Computed values

When m-LaNbO4 is calculated with r2SCAN0, the theoretical band-gap energy is 6.49 eV. Experimentally, it has an optical gap of 4.35 eV (from a fit that allows for excitons, at an unstated temperature, by diffuse reflectance, on a powder).

When cubic KMnF3 is calculated with PBE+U, the polycrystalline shear modulus G is 27.2 GPa, the tensile modulus (isotropic) is 70.6 GPa, the ν (polycrystalline) is 0.298, the single-crystal elastic constant C11 is 105 GPa, the single-crystal elastic constant C12 is 34.7 GPa and the single-crystal elastic constant C13 is 34.7 GPa. When it is measured, the shear modulus is 30.96 GPa (perovskite, single crystal, 298 K, Hill average of single-crystal constants, ultrasonic pulse), the Poisson's ratio is 0.294 (cubic perovskite, 298 K, Hill average of single-crystal elastic constants, ultrasonic pulse), the C11 is 114.6 GPa (cubic, single crystal, Brillouin scattering) and the C12 is 40.5 GPa (cubic, single crystal, Brillouin scattering).

We ran B3LYP on LiH (space group Fm-3m, No. 225) and found that its theoretical band-gap energy is 4.75 eV.

When ScCl3 (space group R-3, No. 148) is calculated with PBE+D3, the heat of formation is -2.27 eV atom⁻¹. When it is measured, the formation enthalpy is -925 kJ/mol (298 K).

We ran HSE06, corrected for spin-orbit coupling on CdI2-type GeI2 (space group P-3m1) and found that its theoretical band-gap energy is 2.53 eV. Experimentally, it has a band gap of 2.59 eV (optical measurement).

When rock-salt PbTe (space group Fm-3m) is calculated with r2SCANh, the theoretical band-gap energy is 1.41 eV. When it is measured, the band gap is 0.32 eV (direct).

When Na3MoO4Cl (space group P4/nmm, No. 129) is calculated with revTPSS, the a is 7.553 Å and the unit-cell parameter c is 5.376 Å. When it is measured, a = 7.494, c = 5.341 Å (296 K, diffraction).

We ran r2SCAN-L on Cs2HfF6 (space group P-3m1, No. 164) and found that its V/N is 19.6 A^3/atom. Experiment gives it a volume of 19.65 Å³/atom (diffraction).

When Mo5Ge3 (space group P63/mcm) is calculated with B3LYP, the μ_spin(Mo) is 0.50 Bohr magnetons.

When BaV2O6·H2O (space group P212121) is calculated with LDA, the bulk modulus B is 40 GPa.

When EuCdGeSe4 (space group Ama2, No. 40) is calculated with HSE06+D3, the a is 10.566 Å, the b-axis lattice constant is 10.441 Å and the unit-cell parameter c is 6.621 Å. Experiment gives it a = 10.752, b = 10.627, c = 6.674 Å (293 K, X-ray diffraction, on the paper's own axes).

When AuI (space group P42/ncm, No. 138) is calculated with r2SCAN+D4, the theoretical E_g^dir is 2.14 eV.

When monazite-type SrSeO4 is calculated with B3LYP, the heat of formation is -1.77 eV atom⁻¹. When it is measured, the formation enthalpy is -1143 kJ/mol (298 K).

We ran DD-r2SCANH with spin-orbit coupling on Ba4Ge3S9Cl2 (space group P63, No. 173) (on the r2SCAN+rVV10 structure) and found that its theoretical band-gap energy is 4.58 eV. When it is measured, the band gap is 2.91 eV (hexagonal).

We ran revPBE+D3 on chalcopyrite CuGaTe2 and found that its single-crystal elastic constant C33 is 77.4 GPa, its single-crystal elastic constant C44 is 34.7 GPa and its single-crystal elastic constant C66 is 35.4 GPa.

When perovskite BaZrS3 (space group Pnma) is calculated with SCAN, the V/N is 25.1 A^3/atom.